Computed values

Q: What does HSE06 hybrid DFT give for NiB4 (space group No. 166) (-1.6% biaxial strain in the (0001) plane)?
A: The cell volume per atom is 7.0 Å³ per atom.

Q: What does r²SCAN+D3(BJ) give for Ta2WTiSe8 (space group P-6m2)?
A: The D(E) averaged from about 0.4 eV below to about 0.4 eV above EF is 0.428 states/eV per atom.

Q: What does HSE06 hybrid DFT give for SrAgTeBr (space group No. 129)?
A: The formation energy is -1.37 eV/atom.

Q: What does r²SCAN+D3(BJ) give for C4H12Br4FeP (space group No. 216)?
A: The frequency of the lowest Γ-point optical mode (negative values denote imaginary frequencies) is 35.83 cm-1.

Task: estimate the GGA-PBEsol result for La4Li4SiGe3 (space group No. 5) (remark: without LO-TO splitting).
Answer: top zone-centre optical mode 491 cm-1

Q: What does r2SCAN meta-GGA give for HgMoO4 (space group No. 13)?
A: The CBM effective mass is 0.92 m_0.

Task: estimate the DFT-LDA result for BaCrS2 (space group No. 129).
Answer: formation energy -1.34 eV/atom

Task: estimate the PET-OMAD-S (machine-learned potential) result for Cd3Zn5S4Se4 (space group No. 156).
Answer: cell volume per atom 22.8 Å³ per atom

Q: What does DFT-LDA give for H2Hg2O3 (space group No. 164) (on the lattice of H2Cd2O3)?
A: The D(E) averaged from about 0.2 eV below to about 0.2 eV above EF is 0.270 states/eV per atom.

Q: What does r²SCAN+D3(BJ) give for C20H17N3O3 (space group No. 1) (at 2 GPa) (remark: doubtful)?
A: The directionally averaged hole effective mass (harmonic mean) is 4.809 m_0.

Q: What does RPA@r²SCAN give for TiBi (space group No. 194) (started as P63/mmc)?
A: The relative energy E_rel vs. the CsCl-type polymorph is -144.2 meV per atom.

Q: What does TASK give for CH3GeNO (space group Pnma) (at 6 GPa)?
A: The CBM effective mass is 1.00 m_0.

Q: What does PBEsol+D3(BJ) give for Cd7S2Se2Te3 (space group No. 160) (on the lattice of Hg7S2Se2Te3) (remark: doubtful: the gap is so narrow that the bands may be crossed or inverted)?
A: The calculated energy gap is 0.02 eV.

Task: estimate the GLLB-SC result for FeSi2 (space group No. 64) (-1% biaxial strain in the (010) plane).
Answer: CBM effective mass 3.61 m_0

In the lab, Ta (Im-3m) shows a volume of 18.06 Å³/atom (diffraction).
Q: What does HSE06 hybrid DFT give for alpha-Ta?
A: The cell volume per atom is 18.1 Å³ per atom.

Q: What does MACE-MPA-0 (machine-learned potential) give for Ag5SbO4Se (space group No. 129)?
A: The Voigt–Reuss–Hill shear modulus is 9.22 GPa, the Hill-averaged Young's modulus is 25.85 GPa, the stiffness matrix element C11 is 59.93 GPa, the stiffness matrix element C12 is 36.33 GPa, the stiffness matrix element C13 is 35.70 GPa and the stiffness matrix element C33 is 60.62 GPa.

Q: What does r2SCAN meta-GGA give for MnPd5 (space group No. 38) (-1.5% uniaxial strain along [100])?
A: The D(E) averaged from about 0.4 eV below to about 0.4 eV above EF is 1.190 states/eV per atom, the elastic strain energy is 1.361 meV per atom and the stress along the uniaxial loading direction (positive for tension) is -2.396 GPa.

Task: estimate the GGA-PBEsol result for WPd4 (space group No. 87).
Answer: density ρ 13.93 g cm⁻³, average nearest-neighbor distance ⟨dNN⟩ 2.700 Å, unit-cell edge length a 6.166 Å, unit-cell edge length c 3.821 Å and Pd-site bond length averaged over the 12 nearest neighbours 2.743 Å

Task: estimate the HSE06 hybrid DFT result for PdPtCoTe6 (space group P312).
Answer: calculated energy gap 0.00 eV

Task: estimate the rev-vdW-DF2 result for PtTi2Se2Te4 (space group No. 187).
Answer: D(E) averaged from about 0.2 eV below to about 0.2 eV above EF 0.739 states/eV per atom

As measured, unstrained YSi2 (P6/mmm) has a volume of 17.53 Å³/atom (diffraction).
Task: estimate the HSE06 hybrid DFT result for ThSi2-type YSi2 (+3.6% biaxial strain in the (001) plane).
Answer: cell volume per atom 19.3 Å³ per atom

Q: What does PET-OMAD-S (machine-learned potential) give for Tl2ZnS2 (space group No. 72)?
A: The cell volume per atom is 25.2 Å³ per atom.

Q: What does GGA-PBEsol give for LaLuAl2O6 (space group No. 123)?
A: The cell volume per atom is 10.3 Å³ per atom.

Task: estimate the OFR2 result for LaZrC2 (space group No. 166) (on the lattice of LaZrN2).
Answer: D(E) averaged from about 0.2 eV below to about 0.2 eV above EF 0.704 states/eV per atom and Fermi-surface average of vF 3.798 10⁵ m/s

Q: What does GGA-PBEsol give for In3Al4As6Sb (space group No. 44)?
A: The calculated lowest direct bandgap is 0.305 eV.

Task: estimate the r2SCAN meta-GGA result for Sr8RuPtO12 (space group No. 148).
Answer: calculated energy gap 0.60 eV

Task: estimate the PET-OMat-S (machine-learned potential) result for Rb3ReH6 (space group No. 225).
Answer: cell volume per atom 18.1 Å³ per atom

Q: What does MACE-MPA-0 (machine-learned potential) give for Mn5Te4 (space group No. 87)?
A: The B0 is 31 GPa.

Task: estimate the GGA-PBEsol result for Ir4CuAl3 (space group No. 47).
Answer: formation energy -0.67 eV/atom

Q: What does WC give for BaBiS3 (space group No. 221)?
A: The D(E) averaged from about 0.2 eV below to about 0.2 eV above EF is 0.574 states/eV per atom.

Q: What does EAM (force field) give for Fe2Pt2Ni3 (space group No. 65) (-0.5% uniaxial strain along [100])?
A: The elastic strain energy is 0.160 meV per atom and the stress along the uniaxial loading direction (positive for tension) is -0.863 GPa.

Q: What does r2SCAN meta-GGA give for SrSiO3 (space group Pm-3m)?
A: The CBM effective mass is 0.33 m_0.